Computed values

Formula, Space group, System, Method, Remark, Result, measured
NaAuZnO2, I4mm, under 7.5 GPa pressure, SevenNet-l3i5 (machine-learned potential), -, atomic volume 13.8 Å3/atom, -
Sc6Co2In, Immm, -, PBE, -, atomic volume 20.4 Å3/atom, -
Au2Ag3In5Sn2, Cm, -, PBEsol, -, average DOS within approximately ±0.4 eV of the Fermi level 0.364 states/eV per atom, -
In2GaAlSe6, R3, +2% uniaxial deformation along [0001], CHGNet 0.3.0 (machine-learned potential), -, atomic volume 24.3 Å3/atom, -
Ga4AsP3, P-43m, +2.4% uniaxial deformation along [110], PBE, -, mass density 4.251 g/cc; average nearest-neighbor distance ⟨d_NN⟩ 2.403 Å; shortest As nearest-neighbour distance 2.454 Å; longest As–neighbour distance in the first coordination sphere 2.474 Å; ⟨ε_⊥⟩ -0.512 %, -
cubic ruthenium ditelluride, -, -, r2SCAN, -, G_Hill 85.33 GPa; aggregate Young's modulus Y (VRH) 206.9 GPa; elastic constant C11 264.5 GPa; elastic constant C12 47.50 GPa; elastic constant C44 72.62 GPa, -
rubidium trifluoromethoxide (RbCOF3), P21/c, -, PBEsol, -, bulk elastic modulus 15 GPa, -
W4Mo, C2/m, (100) plane strained biaxially by +0.8%, PBEsol, -, computed VBM–CBM gap 0.00 eV, -
gallium antimonide (GaSb), R-3m, -, PBE, doubtful, average DOS within approximately ±0.2 eV of the Fermi level 0.032 states/eV per atom, -
gallium(III) phosphide (GaP), F-43m, using the GaAs cell parameters, B3LYP, -, computed VBM–CBM gap 2.01 eV, GaP (F-43m): band gap 2.3 eV (p-type)
ZrMoN2, Pmm2, -, r2SCAN, -, computed VBM–CBM gap 0.00 eV, -
GeGaSbSe4, I-4m2, -, PET-OMAD-S (machine-learned potential), -, lowest ω_opt(Γ) (< 0 if imaginary) -105.9 cm^-1, -
W3Mo3Co7, R3m, +1% uniaxial deformation along [0001], PBE, -, net spin moment 0.13 Bohr magnetons per atom, -
CSiO4, F-43m, -, PBE, -, atomic volume 13.5 Å3/atom, -
KF, Fm-3m, +2.4% biaxial strain in the (001) plane, r2SCAN+D3(BJ), without LO-TO splitting, highest optical phonon frequency at Γ 222 cm^-1, unstrained KF (Fm-3m): highest zone-centre phonon 185.8 cm⁻¹
SnGeBi2Te5, P1, "44% unlike-species pairs, P1 ordering", PET-OMAD-S (machine-learned potential), -, ΔH_f -0.16 eV/atom, -
K3NaCr2O8, P-3m1, -3% uniaxial strain along [0001], HSE06, -, computed E_g^dir 4.299 eV, -
neodymium chromite (NdCrO3), Pm-3m, -, PBEsol, not the ground state, net spin moment 1.20 Bohr magnetons per atom, -
CoNiCuAl3, Amm2, -, SCAN, doubtful: it includes the strain energy of another functional's geometry, ΔH_f -0.59 eV/atom, -
Sc3GaO6, R3, -, r2SCAN, -, computed E_g^dir 4.968 eV, -
rock-salt lutetium bismuthide, -, -0.8% uniaxial deformation along [111], WC, -, lowest ω_opt(Γ) (< 0 if imaginary) 121.1 cm^-1, -
hafnium titanate (HfTiO4), I-4m2, (001) plane strained biaxially by +0.8%, RPBE, -, computed VBM–CBM gap 2.33 eV, "HfTiO4 (orthorhombic, Pbcn): optical gap 3.42 eV (film, annealed, indirect allowed transition, XPS Hf:Ti 0.38:0.62, optical absorption)"
Hf2SSe3, P-3m1, P-3m1 order with 25% unlike pairs, LDA, doubtful: it includes the strain energy of another functional's geometry, ΔH_f -1.48 eV/atom, -
SnReS4, P3m1, -, rev-vdW-DF2, -, ΔH_f -0.33 eV/atom, -
Sr2TiRuO6, I4/m, -, PBE, -, average DOS within approximately ±0.2 eV of the Fermi level 0.253 states/eV per atom; spin polarisation near the Fermi level -66.32 %; largest atomic spin magnetic moment 1.285 μB, -
K4SnS4, P-43m, -, PBE, -, ΔH_f -1.05 eV/atom, -
HfPd3, R-3m, -, r2SCAN+rVV10, -, ΔH_f -0.88 eV/atom, "HfPd3 (P63/mmc): formation enthalpy -354 kJ/mol (powder, direct synthesis calorimetry)"
B2Al2P3As, Amm2, -, PBEsol, -, atomic volume 16.3 Å3/atom, -
In2GaP3, I-4m2, (001) plane strained biaxially by -2%, SevenNet-0 (machine-learned potential), -, lowest ω_opt(Γ) (< 0 if imaginary) 60.62 cm^-1, -
titanium (Ti), Im-3m, -, PBE+SOC, -, average DOS within approximately ±0.2 eV of the Fermi level 2.178 states/eV per atom; average band velocity magnitude at E_F 3.115 10⁵ m/s, -
Sn2C3Si3, Cm, "under uniaxial strain of +2.25% in the [001] direction, other dimensions fixed", SCAN, -, computed VBM–CBM gap 0.00 eV, -
ScSbSe2Te2, P-6m2, -, rev-vdW-DF2, -, atomic volume 28.6 Å3/atom, -